Computed values

[r2SCAN+rVV10] cubic PtBi2: V/N = 25 Å^3/atom [experiment: volume 25.08 Å³/atom (diffraction)]
[vdW-DF-cx] Na2PdCl6 [P-31m]: mass per unit volume = 2.53 g/cm³, formation energy with respect to competing phases = 35 meV/atom
[DFT (r2SCAN)] NiH [Fm-3m, No. 225], (111) surface plane, spin-unpolarized: workfunction = 5.2 eV
[our DFT code (r2SCAN)] ZnTe–10% CdTe solid solution with 10^20.2 cm⁻³ As doping, grown at 1000 °C (anion share 0.25): log10 of the hole concentration in cm⁻³ = 20.20, log10 of the compensating charge concentration in cm⁻³ = 16.36
[our DFT code (LDA)] TiN/HfO2 (2.9 nm)/SiO2 (0.4 nm) with 1 Al and 1 Y in the cap plane and 1 Pt and 1 Ru in the contact plane: V_GS(th) = 0.652 V, log10(J_G) = -9.59 A/cm², channel sheet carrier density = 0.823 10¹²/cm², WF_eff = 4.86 eV, separation work = 7.78 J/m²
[DFT (r2SCAN)] Li2ZnIn2O5 [Cm, No. 8]: calculated smallest valence-to-conduction band separation at the same k-point = 2.61 eV
[hybrid DFT (HSE06)] IrSbTe [P213]: calculated band gap = 1.2 eV
[DFT (r2SCAN)] CdBeTe2 [I-42d]: magnetic moment = 0.0 Bohr magnetons per atom
[HSE06 defect levels and relaxation energies in a Poisson and trap-rate device model] three-coordinate oxygen vacancy neighboring silicon in a 4 nm HfO2 film with a 3 nm SiO2 underlayer: memory window = 4.84 V, log10 of the retention time in seconds = 5.13, log₁₀(t_erase/s) = -1.25
[VASP (PBEsol)] GaSb, doped with 10^19.35 cm⁻³ Zn, grown at 625 °C with anion share 0.72 and 10^−2 bar of hydrogen, annealed at 450 °C: log10 of the hole concentration in cm⁻³ = 19.47, acceptor level above the valence band maximum = 0.0105 eV, log10 of the compensating charge concentration in cm⁻³ = 14.12, dopant supersaturation = -0.706 eV
[hybrid DFT (HSE06)] NaBiO3 [R3c, No. 161]: calculated smallest valence-to-conduction band separation at the same k-point = 1.41 eV, mass per unit volume = 7.16 g/cm³ [experiment: NaBiO3 (R-3): density 6.5 g/cm³ (given as relative density)]
[DFT (r2SCAN)] ferroelastic Pb3(PO4)2: mass per unit volume = 7.26 g/cm³, formation energy with respect to competing phases = -13 meV/atom, cohesive energy per atom = 4.98 eV atom⁻¹ [experiment: density 7.45 g/cm³]
[DD-RSH-CAM, with the vacuum from r2SCAN+rVV10] Li2PdCl6 [P-1, No. 2], (001) surface plane: E_vac − E_VBM (DD-RSH-CAM) = 9.54 eV, E_vac − E_CBM (DD-RSH-CAM) = 5.75 eV
[r2SCAN+rVV10] Rb2Ta3S6 [P-62m, No. 189], spin-unpolarized: mass per unit volume = 6.22 g/cm³, cohesive energy per atom = 5.51 eV atom⁻¹, D(E_F) = 0.27 per eV per atom
[G₀W₀@r2SCAN] Li2PdO3 [C2/m, No. 12]: lowest direct r2SCAN+G0W0 bandgap = 3.25 eV, energy of the minimum direct gap above E_g in r²SCAN-based G₀W₀ = 0.11 eV [experiment: band gap 2.29 eV (UV-vis diffuse reflectance)]
[hybrid DFT (HSE06)] Ba4Sb2Te [I-42d, No. 122]: calculated smallest valence-to-conduction band separation at the same k-point = 1.58 eV
[HSE06+D3] SnO2 [P4_2/nmc, No. 137]: V/N = 11 Å^3/atom [experiment: SnO2 (P42/mnm): volume 11.92 Å³/atom (diffraction)]
[vdW-DF-cx] PbMgGe2Cl14 [P-3]: magnetic moment = 0.0 Bohr magnetons per atom
[DFT (PBE)] −1%-strained HCC–Si(NH)–O–Si–Cl dimer structure: sum of the strain and steric energies = 1.13 eV per dimer, ionization potential = 4.20 eV
[VASP (PBEsol)] Cu-doped ZnTe (10^17 cm⁻³) grown at 400 °C with an anion share of 1: log10 of the hole concentration in cm⁻³ = 17.57, acceptor level above the valence band maximum = 0.0622 eV, dopant supersaturation = -0.685 eV
[DFT (r2SCAN)] Bi2ScO4Cl [P4/mmm, No. 123]: magnetic moment = 0.0 Bohr magnetons per atom
[HSE (32% exact exchange)] Al36Ga12N48 doped with sulfur: energy above the composition-weighted average of the unstrained binaries = 8 meV per cation
[r2SCAN+rVV10] Ba2ScIn3O8 [P21/c]: hydrogenic donor ionization energy E_D = 25.17 meV, effective Bohr radius of a hydrogenic donor = 18.5 angstrom, total (electronic + ionic) dielectric constant ε_0 for screening of a point charge = 15.3
[DFT (r2SCAN)] lanarkite-type Pb2O(SeO4): magnetic moment = 0.0 Bohr magnetons per atom
[DFT (r2SCAN)] La2ON [I4_1/amd, No. 141], (101) surface plane: surface energy = 1.0 J/m²
[r2SCAN+rVV10] Na3Dy5Cl18 [P3, No. 143]: formation energy per atom = -2.6 eV atom⁻¹
[HSE06+D3] LiCl [Fm-3m, No. 225]: calculated band gap = 8.2 eV [experiment: band gap 9.5 eV (approximate, exciton absorption not clearly separated, optical absorption)]
[DFT (r2SCAN)] Mg3Rh8Tl4Sn3 [I4/mmm]: elongation of the crystal's equilibrium form = 1, equilibrium crystal shape (ECS) flatness = 2.71, Wulff area fraction of the main facet family = 55 %, area-averaged γ of the equilibrium crystal shape (ECS) = 0.74 J/m², energy of formation for a particle 5 nanometres in size = -0.298 eV atom⁻¹, sphericity of the Wulff shape = 0.77
[DFT (PBEsol)] GaAs on Si at +1.35% strain, cation first: absolute strain in the barrier layer = 2.70 %
[r2SCAN+rVV10] NaLi2BiCl6 [R-3, No. 148]: DOS effective mass of electrons m_de = 6.75 mₑ, smallest principal value of the conduction-band effective mass tensor = 1.63 mₑ, largest principal value of the conduction-band effective mass tensor = 5.17 mₑ, energy separation to the next conduction band at the CBM = 0.30 eV, hole DOS mass = 6.57 mₑ, hole effective mass in the lightest direction = 2.72 mₑ
[DFT (PBEsol)] GaIn3As3P under −2% strain: ΔE vs. binaries = 33.9 meV/atom
[DFT (r2SCAN)] Ba4Al2Zr2O11 [P6_3/mmc, No. 194]: V/N = 15 Å^3/atom